DFT results

Q: What does r2SCAN+rVV10 give for cubic Na3PSe4 [I-43m]?
A: The density is 3.63 g/cm³, the energy above competing phases is -24 meV/atom and the cohesive energy is 3.12 eV/atom.

Task: estimate the DFT (r2SCAN) result for CuCdAlS3 [Cm].
Answer: shear modulus 28 GPa and Young's modulus 73.8 GPa

Q: What does derived from the RPA on the spins' coupling (on r2SCAN+U's orbitals) give for MnSnF4 [P-1]?
A: The lead of the best antiparallel order over parallel spins by the RPA is 9 meV per magnetic atom.

Q: What does DFT (r2SCAN) give for the (210) surface of CaCuBi [F-43m]?
A: The surface energy is 0.83 J/m2.

In the lab, SrNbO3 (Pnma) shows a volume of 13.07 Å³/atom (diffraction).
Q: What does DFT (r2SCAN) give for SrNbO3 [Pnma]?
A: The volume is 13.1 Å³/atom.

Task: estimate the DFT (r2SCAN) result for Fe7Rh [Im-3m].
Answer: density 8.43 g/cm³, energy above competing phases 7 meV/atom, cohesive energy 4.84 eV/atom and states at Fermi level 0.75 per eV per atom

In experiments on MnAl (phase not stated), the formation enthalpy is -43.4 kJ/mol.
Q: What does DFT (r2SCAN) give for tau-MnAl [P4/mmm]?
A: The formation energy is -0.32 eV/atom.

Q: What does DFT (r2SCAN) give for CuAl8 [I4/mmm]?
A: The density is 3.36 g/cm³, the energy above competing phases is 35 meV/atom, the cohesive energy is 3.66 eV/atom and the states at Fermi level is 0.38 per eV per atom.

Task: estimate the DFT (r2SCAN) result for NaCu3Ru4O12 [Im-3].
Answer: shear modulus 105 GPa and Young's modulus 273 GPa

Q: What does DFT (r2SCAN) give for a (0 0 1) slab of γ2′-AuCd?
A: The surface energy is 0.74 J/m2.

Q: What does DFT (r2SCAN) give for ZrVMo [Imma]?
A: The largest atomic moment is 0.58 μB, the magnetisation is 0.00 T, the size of the spin polarisation at Fermi level is 0.00 % and the lead of parallel spins over the best other order is -5 meV per magnetic atom.

Task: estimate the diffusion Monte Carlo on cohesion (with LDA's fixed nodes) result for C2N2 [Pbca].
Answer: cohesive energy by diffusion Monte Carlo 5.503 eV per atom

Q: What does AMSET (on r2SCAN's bands) give for Zn2SiTe4 [I-4] (light: 520, lifetime: 1, gap: HSE06, bands: semilocal)?
A: The mobility of electrons in the cell is 118.4 cm²/(V s) and the mobility of holes in the cell is 126.2 cm²/(V s).

Task: estimate the DFT (r2SCAN) result for KZnSb [P-6m2].
Answer: density 3.97 g/cm³, energy above competing phases 12 meV/atom and cohesive energy 2.13 eV/atom

Task: estimate the DFT (r2SCAN) result for a (12-38) slab of ordered PbSe0.25S0.75 [R-3m].
Answer: surface energy 0.27 J/m2

Task: estimate the DFT (PBEsol) result for a (10-12) slab of wurtzite HgS [P6_3mc].
Answer: surface energy 0.31 J/m2